Computed values

DFT (r2SCAN) run on Ni7O8 (Fm-3m, #225), transition: Néel finished: magnetic disordering energy = 87 meV per spin, fraction of the local moment magnitude retained in the spin-disordered state = 103 %, pressure difference Δp (magnetically disordered minus ordered) = 1.4 GPa
DFT (r2SCAN) run on GdCoSi3 (I4mm, #107) finished: volumetric mass density = 6.39 g/cm3, energy above the convex hull of competing phases = -15 meV per atom, E_coh = 5.16 eV atom⁻¹, DOS at the Fermi level = 0.30 per eV per atom
DD-r2SCANH with spin-orbit coupling run on Lu2B4O8(C2O4) (P-1) finished: calculated energy gap = 7.51 eV
DFT (r2SCAN) run on Hf3Ti2Pt3C (P63/mcm) finished: calculated energy gap = 0.00 eV
r2SCAN+rVV10 run on LiOH (P4mm) finished: atomic volume = 7.5 Å^3/atom; vs observed: LiOH (P4/nmm): volume = 9.08 Å³/atom (diffraction)
DFT (r2SCAN) run on Rb2AgRhF6 (Fm-3m, #225) finished: volumetric mass density = 5.04 g/cm3, energy above the convex hull of competing phases = -38 meV per atom, E_coh = 3.77 eV atom⁻¹
r2SCAN+U+rVV10 run on MnTiBr5 (Cm, #8) finished: volumetric mass density = 4.26 g/cm3
r2SCAN linear response run on Ba2CuNbO6 (Fm-3m), transition: Néel finished: mean-field Néel temperature T_N from linear-response theory = 309 K, Weiss constant θ from linear-response J_ij = -295 K, magnon band width W_mag (linear-response method) = 95 meV, magnon velocity v_m calculated by the linear-response method = 65.5 km/s
r2SCAN+rVV10 run on NbCoB2 (Pnma, #62) finished: formation enthalpy = -0.62 eV atom⁻¹
r2SCAN+D4 run on Hg5Al2I2Br6 (P-1, #2) finished: formation enthalpy = -0.75 eV atom⁻¹
r2SCAN+U run on Cs2CrMoCl6 (P-1, #2) finished: calculated smallest direct band-gap energy E_g,dir = 1.85 eV
hybrid DFT (HSE06) run on rhombohedral perovskite KNbO3 finished: calculated energy gap = 3.67 eV